gamma-TiH [P42/mmc, #131], 5 GPa by PET-OMat-S (machine-learned potential) => volume per atom 9.7 Å³ per atom
InGaAl2N4 [Pm] by SevenNet-0 (machine-learned potential) => volume per atom 12.2 Å³ per atom
ScBa2BiO6 [P4/mmm, #123], biaxially strained by +3% in the (001) plane by PET-OMat-S (machine-learned potential) => volume per atom 16.3 Å³ per atom
Zn2AgBiO4 [Pmc21], +1.5% biaxial strain in the (001) plane by GGA-PBEsol => volume per atom 13.8 Å³ per atom
PdPtSi2 [Pmn21, #31] by r²SCAN => volume per atom 14.9 Å³ per atom
ScCu2AlO4 [P-3m1] by PBE+U+D3(BJ)-ATM => volume per atom 11.5 Å³ per atom
GaAl5As6 [Pmm2] by GGA-PBEsol => volume per atom 22.9 Å³ per atom
Mg2TlInH6 [P4/mmm, #123], biaxially strained by +1.2% in the (100) plane by GGA-PBE => volume per atom 13.2 Å³ per atom
CdZnSn4O10 [Amm2, #38], biaxially strained by -1% in the (010) plane by GGA-PBEsol => volume per atom 13.5 Å³ per atom
Zr2I3Br3 [Pm] by LDA => volume per atom 32.1 Å³ per atom
WMoSi4 [Cmmm, #65], biaxially strained by -3% in the (100) plane by PET-OMAD-S (machine-learned potential) => volume per atom 12.7 Å³ per atom
Co2TiAl4 [Cm, #8] by r²SCAN => volume per atom 13.3 Å³ per atom
monoclinic Nb6C5 [C2/m], +3% biaxial strain in the (010) plane by GGA-PBEsol => volume per atom 12.4 Å³ per atom [expt.: unstrained Nb6C5 (C2/m): volume = 12.00 Å³/atom (diffraction)]
AuCu3Sn4 [C2, #5], biaxially strained by +1% in the (001) plane by PET-MAD-S 1.6 (machine-learned potential) => volume per atom 20.0 Å³ per atom
SiGe [Cm, #8] by GGA-PBEsol => volume per atom 21.4 Å³ per atom
GeSiN2O [P21], +1.2% biaxial strain in the (001) plane by PET-OMat-S (machine-learned potential) => volume per atom 13.4 Å³ per atom